First-principles data

Task: estimate the r²SCAN+rVV10 result for Sn3Na2B3N3Se4 [P321, no. 150].
Answer: volume per atom 20 Å³ per atom

Q: What does r²SCAN give for Ni8PdPt3Ir4O32 [Pmmm]?
A: The volume per atom is 10 Å³ per atom.

Task: estimate the r²SCAN result for the calcium niobium germanide Ca2Nb3Ge4 [P4_12_12, no. 92].
Answer: volume per atom 19 Å³ per atom

Q: What does r²SCAN give for Ti3Re2AuHg intermetallic [P4/mmm, no. 123]?
A: The volume per atom is 16 Å³ per atom.

Q: What does r²SCAN give for NaAuIn3Pb intermetallic [Pmma, no. 51]?
A: The volume per atom is 26 Å³ per atom.

Experimentally, KGaO2 (Pbca) has a volume of 15.07 Å³/atom (diffraction).
Q: What does HSE06 give for potassium metagallate [I-42d, no. 122]?
A: The volume per atom is 15 Å³ per atom.

Q: What does r²SCAN+rVV10 give for LISe [I4_1/amd, no. 141]?
A: The volume per atom is 22 Å³ per atom.

Task: estimate the r²SCAN+rVV10 result for the strontium zirconium niobium telluride SrZr2NbTe2 [P4/mmm, no. 123].
Answer: volume per atom 24 Å³ per atom

Q: What does r²SCAN give for magnesium silicon arsenide [Pmc2_1, no. 26]?
A: The volume per atom is 23 Å³ per atom.

Q: What does r²SCAN give for the copper gold hydride Cu3AuH [Pm-3m, no. 221]?
A: The volume per atom is 11 Å³ per atom.

Task: estimate the HSE06 result for BaGeSiO5 [Pna2_1, no. 33].
Answer: volume per atom 16 Å³ per atom

Task: estimate the HSE06 result for LiSbS2 [Pnma].
Answer: volume per atom 22 Å³ per atom